Computed values

## clausthalite (PbSe), (110) surface plane, 13.1 Å thick film
HSE06@PBE results
calculated electronic band gap: 1.40 eV
observed: bulk PbSe (Fm-3m): band gap 0.26 eV (295 K, optical absorption edge)

## rhombohedral AlGaO$_{3}$ [R32, No. 155]
HSE06@PBE results
calculated electronic band gap: 5.85 eV
observed: AlGaO3 (alloy, R-3c): band gap 6.45 eV (film, XPS energy-loss onset)

## monoclinic Ti$_{2}$ZrN$_{3}$ [P2/m, No. 10]
GGA-PBE results
calculated electronic band gap: 0.00 eV

## tetragonal SnPbO$_{2}$ [P4/nmm, No. 129], nanosheet, layer number N = 1
PBE0@PBE results
calculated electronic band gap: 4.15 eV

## CuPt-ordered Ga$_{0.5}$Al$_{0.5}$As, (11-20) surface plane, 4.0 Å thick film
HSE06@PBE results
calculated electronic band gap: 2.38 eV

## rock-salt LiCl [Fm-3m], (110) surface, 19.7 Å film
HSE06@PBE results
calculated electronic band gap: 6.40 eV
observed: bulk LiCl (Fm-3m): band gap 9.4 eV

## ZnTe, (110) surface plane, 8.7 Å thick film
GGA-PBEsol results
calculated electronic band gap: 1.70 eV
observed: bulk ZnTe (F-43m): band gap 2.26 eV

## romarchite (SnO), nanosheet, 4L
DFT-LDA results
calculated electronic band gap: 0.47 eV
observed: SnO (P4/nmm): optical gap 4.2 eV (nanostructure, 1 layer, electron energy-loss onset)

## InP
DFT-LDA results
calculated electronic band gap: 0.56 eV
observed: band gap 1.35 eV (300 K)

## Ti3O2 [R-3c]
GGA-PBE results
calculated electronic band gap: 0.00 eV

## tetragonal SnSrO$_{3}$ [I4/mcm, No. 140]
mBJ results
calculated electronic band gap: 3.18 eV
observed: SnSrO3 (Pnma): band gap 3.93 eV

## CuPt-type In$_{0.5}$Ga$_{0.5}$P, (11-20) surface plane, 4.0 Å thick film
r²SCAN results
calculated electronic band gap: 2.18 eV
observed: bulk In0.5Ga0.5P (CuPt-ordered, R3m): band gap 1.8 eV (298 K, spontaneously ordered sample, approximate value)

## InGaAl4N6 [Pm]
HSE06@PBE results
calculated electronic band gap: 3.21 eV

## tetragonal HfSrO$_{3}$ [I4/mcm, No. 140]
GGA-PBEsol results
calculated electronic band gap: 4.07 eV
observed: HfSrO3 (cubic perovskite, Pm-3m): band gap 6.1 eV

## BiTeI [P3m1], sheet, 2 layers
r2SCAN+rVV10 results
calculated electronic band gap: 1.45 eV
observed: bulk BiTeI (P3m1): optical gap 0.46 eV (light polarised E parallel to c, possibly direct transition)

## Ga$_{6}$Se$_{5}$S, nanosheet
PBE0@PBE results
calculated electronic band gap: 3.76 eV

## c-BN
HSE06@PBE results
calculated electronic band gap: 5.87 eV
observed: band gap 6.4 eV (zincblende, 300 K)

## monoclinic BiScLi$_{2}$S$_{4}$ [C2/m, No. 12], (010) surface plane, 9.5 Å thick film
HSEsol results
calculated electronic band gap: 1.81 eV

## Al, thin (001)-oriented layer, thickness ≈ 10 Å, Ni substituted for the outermost Al
rSCAN results
calculated electronic band gap: 0.00 eV

## rutile TiO$_{2}$ [P4$_{2}$/mnm, No. 136]
HSE results
calculated electronic band gap: 3.32 eV
observed: band gap 3.0 eV (rutile, direct)

## rutile GeO$_{2}$ [P4$_{2}$/mnm, No. 136], (100) surface plane, 11.1 Å thick film
LAK results
calculated electronic band gap: 2.99 eV
observed: bulk GeO2 (rutile, P42/mnm): band gap 4.68 eV

## monoclinic MgSiO$_{3}$ [C2/m, No. 12], (100) surface plane, 5.2 Å thick film
HSE06@PBE results
calculated electronic band gap: 4.57 eV
observed: bulk MgSiO3 (enstatite, Pbca): band gap 8.8 eV (300 K, normal-incidence specular reflectance)

## epsilon-GaTe
r2SCAN+rVV10 results
calculated electronic band gap: 0.42 eV
observed: GaTe (C2/m): band gap 1.65 eV (room-temperature photoluminescence peak)

## B1 RbBr, (110) surface plane, 9.9 Å thick film
PBE0@PBE results
calculated electronic band gap: 5.62 eV
observed: bulk RbBr (Fm-3m): band gap 7.7 eV (single crystal)